[PBE0@PBE] Ge3Si3N8 (P-6), +1% uniaxial strain along [0001]: calculated bandgap = 5.4 eV
[rSCAN] MgZn3O4 (P3m1, No. 156), +1% (0001) biaxial strain: calculated bandgap = 1.7 eV; vs experiment: MgZn3O4 (alloy, P63mc): band gap = 3.83 eV (film, optical absorption)
[B3LYP] vacancy-ordered double perovskite K2TiCl6 (Fm-3m, No. 225), +1.6% axial strain in the [110] direction: calculated bandgap = 3.7 eV
[GW (G₀W₀@PBE)] LiNbF6 (R-3, No. 148): calculated bandgap = 9.6 eV
[PBE0] AuBiZr2O6 (P4/mmm): calculated bandgap = 1.6 eV
[GW (G₀W₀@LDA)] B2 CsCl, under 2 GPa pressure: calculated bandgap = 7.7 eV; vs experiment: CsCl (Pm-3m) at ambient pressure: band gap = 8.3 eV
[HSE06@PBE] Hf3Si3N8 (P-6, No. 174): calculated bandgap = 3.5 eV
[PBE+D3(BJ)] MoReP2Cl2 (P-6m2), at 4 GPa: calculated bandgap = 0.0 eV
[GW (G₀W₀@PBE)] K2ClBr (P4/mmm, No. 123), under 3 GPa pressure: calculated bandgap = 7.6 eV
[PBE+D3(BJ)] GeSnI4, two-dimensional crystal, biaxial strain ε∥ = -1.5%: calculated bandgap = 1.9 eV
[RPBE] In3GaN4 (R3m, No. 160): calculated bandgap = 0.0 eV
[hybrid DFT (HSE06)] Hf4N4Cl3Br, two-dimensional crystal: calculated bandgap = 3.3 eV